{"compound": "Be₂AsP₇", "space_group": "P1", "method": "PBEsol", "computed bandgap energy [eV]": 0.2}
{"compound": "orthorhombic Sb₂Se₃", "system": "(100) biaxial strain, ε = -3%", "method": "RS-DDH", "computed bandgap energy [eV]": 1.0, "measured": "unstrained Sb2Se3 (Pnma): band gap 1.15 eV"}
{"compound": "FeLuY₂O", "space_group": "P4/mmm", "system": "pressurized to 15 GPa", "method": "TASK", "magnetization M [μ_B/atom]": 0.4}
{"compound": "ZnLiP", "space_group": "F4̄3m", "method": "LDA", "lowest optical-branch frequency at the BZ center (negative for an imaginary mode) [cm⁻¹]": 243.7}
{"compound": "ReTi₂V₉", "space_group": "Cmmm", "system": "(010) biaxial strain, ε = +2%", "method": "PET-OMat-S (machine-learned potential)", "lowest optical-branch frequency at the BZ center (negative for an imaginary mode) [cm⁻¹]": 122.7}
{"compound": "SnGaAu₂Sr", "space_group": "Imm2", "method": "optB88-vdW", "formation energy [eV/atom]": -0.5}
{"compound": "NiHfGe", "space_group": "P6₃mc", "method": "PBEsol", "lowest optical-branch frequency at the BZ center (negative for an imaginary mode) [cm⁻¹]": 112.9}
{"compound": "SnGe", "space_group": "C2/m", "method": "PBEsol", "formation energy [eV/atom]": 0.1}
{"compound": "AgCo₂Si₂", "space_group": "P4/mbm", "system": "keeping the Co₂CuSi₂ lattice", "method": "PBEsol", "average DOS within approximately ±0.2 eV of the Fermi level [states/eV per atom]": 0.287}
{"compound": "Al₂GaScInN₅", "space_group": "Cm", "method": "r2SCAN", "volume [Å³/atom]": 12}
{"compound": "RuIrW₂", "space_group": "Cmmm", "method": "PBEsol", "polycrystalline P-wave velocity [km s⁻¹]": 5.558, "speed of sound (shear waves, polycrystal) [km s⁻¹]": 3.047, "elastic-constant Debye temperature T_D [K]": 413.5}
{"compound": "AuAgBaSe₂", "space_group": "Cmme", "system": "keeping the BaAgAuS₂ lattice", "method": "HSE06", "computed bandgap energy [eV]": 1.2}
{"compound": "Pt2Cu2AsPS4", "space_group": "Cm", "method": "r²SCAN+SOC", "formation energy [eV/atom]": -0.5}
{"compound": "Nb6MoRh", "space_group": "Cmmm", "method": "LDA (VWN)", "computed bandgap energy [eV]": 0.0}
{"compound": "Bi₂CaO₆", "space_group": "P3̄1m", "system": "(0001) biaxial strain, ε = -0.5%", "method": "MACE-MPA-0 (machine-learned potential)", "strain energy E_s [meV/atom]": 0.554, "mean biaxial stress (tension positive) [GPa]": -1.157}
{"compound": "Ta2NbSi2", "space_group": "P4/mbm", "method": "HISS", "lowest optical-branch frequency at the BZ center (negative for an imaginary mode) [cm⁻¹]": 68.63}
{"compound": "Zn₃Cd₂MgS₆", "space_group": "Pmm2", "method": "r2SCAN", "formation energy [eV/atom]": -1.0}
{"compound": "AgCu₃Nb₆", "space_group": "Amm2", "system": "-2.25% equibiaxial strain in (010), other strain components zero", "method": "PBEsol", "remark": "without LO-TO splitting", "top zone-centre optical mode [cm⁻¹]": 270}
{"compound": "Mo₂VTiO₆", "space_group": "R3", "method": "LDA", "remark": "doubtful", "average DOS within approximately ±0.2 eV of the Fermi level [states/eV per atom]": 0.615, "spin polarization near the Fermi level [%]": -31.63, "largest atomic spin magnetic moment [μB]": 1.012}
{"compound": "Pt₂La₂SbAs", "space_group": "C2/m", "method": "HSE06", "volume [Å³/atom]": 24}
{"compound": "CaSn3Se4", "space_group": "Pm-3m", "method": "PBEsol", "remark": "doubtful", "energy of mixing ΔE_mix (reference states: SnSe and CaSe, both in space group Fm3̄m) [meV/atom]": -2.984}
{"compound": "ZnRh₂Si", "space_group": "P4/mmm", "method": "SCAN", "formation energy [eV/atom]": -0.8}
{"compound": "BeMgGe₂P₄", "space_group": "I4̄", "system": "keeping the MgBeSn₂P₄ lattice", "method": "PBEsol", "lowest optical-branch frequency at the BZ center (negative for an imaginary mode) [cm⁻¹]": 123.4}
{"compound": "CdHgSTe", "space_group": "Pmm2", "method": "r2SCAN", "remark": "without LO-TO splitting", "top zone-centre optical mode [cm⁻¹]": 258}
{"compound": "SbP₃", "space_group": "R3", "method": "MACE-MPA-0 (machine-learned potential)", "volume [Å³/atom]": 23}
{"compound": "PbCd₂S₃", "space_group": "P6₃mc", "method": "LDA", "remark": "doubtful: it includes the strain energy of another functional's geometry", "formation energy [eV/atom]": -0.5}
{"compound": "CoSi₂", "space_group": "I4/mcm", "method": "HSE06", "volume [Å³/atom]": 12, "measured": "CoSi2 (Fm-3m): volume 12.87 Å³/atom (diffraction)"}
{"compound": "ZnHg₂Mg₃S₆", "space_group": "P3m1", "method": "PET-OMAD-S (machine-learned potential)", "volume [Å³/atom]": 23}
{"compound": "Pt2Cu", "space_group": "I4/mmm", "method": "TM", "computed bandgap energy [eV]": 0.0}
{"compound": "PdNi₃W", "space_group": "Cm", "method": "r2SCAN", "mean separation ⟨d⟩ between palladium and its 12 closest neighbors [Å]": 2.608, "mean separation ⟨d⟩ between nickel and its 12 closest neighbors [Å]": 2.588}
{"compound": "β-Si3N4", "space_group": "P63/m", "system": "-2.25% uniaxial strain along [11-20]", "method": "HSE06", "computed bandgap energy [eV]": 5.7, "measured": "unstrained Si3N4 (amorphous): band gap 5.0 eV (stoichiometric)"}
{"compound": "Ir₂Nb₃Ta₃", "space_group": "R32", "method": "MACE-MPA-0 (machine-learned potential)", "modulus of rigidity (Hill average) [GPa]": 83.88, "E_Hill [GPa]": 226.1, "elastic tensor component C11 [GPa]": 353.6, "elastic tensor component C12 [GPa]": 185.7, "elastic tensor component C13 [GPa]": 200.2, "elastic tensor component C33 [GPa]": 351.1}